Simulation summary

| Crystal | Space group | System | Functional | Remark | Volume [Å³/atom] | measured |
|---|---|---|---|---|---|---|
| Ag$_{2}$BaSe$_{2}$SiTe$_{2}$ | Fmm2 | - | HSE06 hybrid DFT | - | 29.4 | - |
| IrSn | Pm-3m | - | HSE06 hybrid DFT | - | 17.2 | IrSn (P63/mmc): volume 19.05 Å³/atom (diffraction) |
| Ni$_{3}$PtSr$_{2}$ | R-3m | - | MACE-MPA-0 (machine-learned potential) | - | 18.0 | - |
| 6H hexagonal perovskite Ba$_{3}$O$_{9}$SrTa$_{2}$ | - | external pressure of 3 GPa | r2SCAN meta-GGA | - | 16.1 | Ba3O9SrTa2 (P63/m) at ambient pressure: volume 16.35 Å³/atom (diffraction) |
| SeTe$_{4}$Zn$_{5}$ | Cm | - | DFT-LDA | - | 26.6 | - |
| ZnCuMo2O8 | P-1 | - | r2SCAN meta-GGA | - | 11.5 | - |
| Cr$_{5}$Ir | P4/mmm | - | MACE-MPA-0 (machine-learned potential) | - | 12.4 | - |
| CuFe$_{2}$Ru$_{9}$ | P4/mmm | biaxial ε$_{∥}$ = -0.75%, (001) plane | MACE-MPA-0 (machine-learned potential) | - | 13.3 | - |
| AgAu$_{5}$In$_{4}$Sb$_{4}$ | P-1 | - | BEEF-vdW | - | 26.1 | - |
| tin monophosphide (SnP) | P-3m1 | - | PBEsol+D3(BJ) | - | 23.0 | - |
| M-fergusonite lutetium orthoniobate | - | +2% [010] uniaxial strain | HSE12s+SOC | - | 11.9 | - |
| GeI$_{3}$ | R-3 | - | MACE-MPA-0+D3(BJ) (machine-learned potential) | - | 41.2 | - |
| scheelite-type strontium molybdate(VI) | - | external pressure of 16 GPa | DFT (PBEsol) | - | 12.3 | SrMoO4 (I41/a) at ambient pressure: volume 14.55 Å³/atom (diffraction) |
| N$_{2}$TiV | R-3m | - | r2SCAN meta-GGA | - | 9.1 | - |
| Al$_{3}$As$_{2}$In$_{3}$P$_{4}$ | P3m1 | - | HSE06 hybrid DFT | - | 23.7 | - |
| CeMnNiGe2 | I-4m2 | - | r2SCAN meta-GGA | doubtful | 17.7 | - |
| AgAuBa$_{4}$O$_{6}$ | Cmcm | external pressure of 15 GPa | DFT (PBEsol) | - | 15.4 | AgAuBa4O6 (Cmcm) at ambient pressure: volume 18.22 Å³/atom (diffraction) |
| Ca$_{2}$CdMgP$_{4}$Sr$_{2}$ | Cm | - | r2SCAN meta-GGA | - | 25.0 | - |
| CuNiO$_{3}$SeSr$_{2}$ | P4/nmm | - | SOGGA | - | 14.6 | - |
| joséite-B (Bi$_{4}$STe$_{2}$) | - | - | PET-OMat-S+D3(BJ) (machine-learned potential) | - | 31.7 | - |
| As$_{2}$SnSr$_{2}$ | Immm | - | r2SCAN meta-GGA | - | 27.9 | - |
| LiH$_{3}$N$_{3}$C$_{3}$Se$_{3}$Cl | R3m | external pressure of 2 GPa | rev-vdW-DF2 | - | 16.4 | - |
| As$_{8}$GeMg$_{4}$Sn$_{3}$ | P1 | - | r2SCAN meta-GGA | - | 26.9 | - |
| FeO4 | I-42m | - | sX-LDA | - | 12.2 | - |